DFT results

## CsGdCdSe3 [Cmcm, orthorhombic], on the r2SCAN+rVV10 structure
PBE0 results
computed bandgap energy: 3.76 eV
lab value: band gap = 2.54 eV (single crystal, (001) face)

## Th3P4-type Zr3N4, on the r2SCAN structure
HSE06 with spin-orbit coupling results
computed bandgap energy: 1.53 eV
lab value: band gap = 1.6 eV (cubic (c-Zr3N4))

## double perovskite Sr2CaWO6 [P21/c, monoclinic], on the r2SCAN structure
PBEsol-1/2 results
computed bandgap energy: 4.82 eV
lab value: band gap = 3.51 eV (double perovskite, powder, optical gap quoted from earlier work)

## Pb3(B3O7)(NO3) [Pnma, orthorhombic]
DFT-PBE results
computed bandgap energy: 3.09 eV

## HgSb4S8 [C2/c, monoclinic]
RPBE results
remark: it relaxed far from the starting structure
computed bandgap energy: 1.98 eV
lab value: band gap = 1.68 eV (powder, diffuse reflectance absorption edge)

## mullite-type Bi2Fe4O9
rVV10 results
computed bandgap energy: 0.54 eV
lab value: optical gap = 2.13 eV (mullite-type, powder, direct transition, calcined above 873 K, diffuse reflectance)

## LiInS2 [Pna21], on the r2SCAN structure
r2SCANh results
computed bandgap energy: 3.36 eV
lab value: band gap = 3.72 eV (orthorhombic wurtzite-type (beta-NaFeO2 type), single crystal, 80 K, optical absorption edge)

## K2PdSe10 [Pbam], on the r2SCAN+rVV10 structure
DFT-HSE06 results
computed bandgap energy: 1.62 eV

## B2 CsCl, on the r2SCAN+rVV10 structure
CAM-B3LYP results
computed bandgap energy: 9.71 eV
lab value: band gap = 8.2 eV

## YMnO3 [P63cm]
MS2 results
computed bandgap energy: 1.07 eV
lab value: optical gap = 1.28 eV (hexagonal, single crystal, 298 K, absorption edge)

## GdScS3 [Pnma, orthorhombic], on the r2SCAN structure
r2SCANh results
computed bandgap energy: 2.79 eV
lab value: band gap = 2.1 eV (optical band gap)

## bromellite (BeO), on the r2SCAN structure
PBE0 results
computed bandgap energy: 10.33 eV
lab value: band gap = 10.4 eV